{"formula": "AlO6Pr2Ti", "sg": "#148", "case": "+1% uniaxial strain along [0001]", "xc": "DFT-PBE", "volume [Å³/atom]": 12}
{"formula": "C2Nb3", "sg": "#194", "xc": "DFT-PBEsol", "volume [Å³/atom]": 13}
{"formula": "C3Ge2Si", "sg": "#156", "xc": "DFT-PBE", "volume [Å³/atom]": 12}
{"formula": "Ga2Ge2MgNa", "sg": "#156", "xc": "PET-OMat-S (machine-learned potential)", "volume [Å³/atom]": 20}
{"formula": "VNb2TaO8", "sg": "P2/m", "xc": "MACE-MPA-0 (machine-learned potential)", "volume [Å³/atom]": 12}
{"formula": "ordered In0.4Ga0.2Al0.4P", "sg": "#160", "case": "+0.5% biaxial strain in the (10-10) plane", "xc": "DFT-PBEsol", "volume [Å³/atom]": 22}
{"formula": "ordered GeSe0.8Te0.2", "sg": "#12", "case": "at 2 GPa", "xc": "DFT-PBEsol", "volume [Å³/atom]": 22}
{"formula": "CoPtTi2Zr2", "sg": "#12", "case": "-2% biaxial strain in the (100) plane", "xc": "DFT-PBEsol", "volume [Å³/atom]": 16}
{"formula": "CGe2Pb2Sn", "sg": "#156", "xc": "rev-vdW-DF2", "volume [Å³/atom]": 25}
{"formula": "CO3Tl2", "sg": "#12", "case": "+3% biaxial strain in the (010) plane", "xc": "SevenNet-0 (machine-learned potential)", "remark": "doubtful: it relaxed to a cell whose proportions differ from the given one's by over 8%", "volume [Å³/atom]": 19}
{"formula": "zircon-type BNbO4", "xc": "DFT-r2SCAN", "volume [Å³/atom]": 9, "observed": "volume 8.81 Å³/atom (diffraction)"}
{"formula": "NbO6Pb2Zr", "sg": "#25", "xc": "optB88-vdW", "volume [Å³/atom]": 14}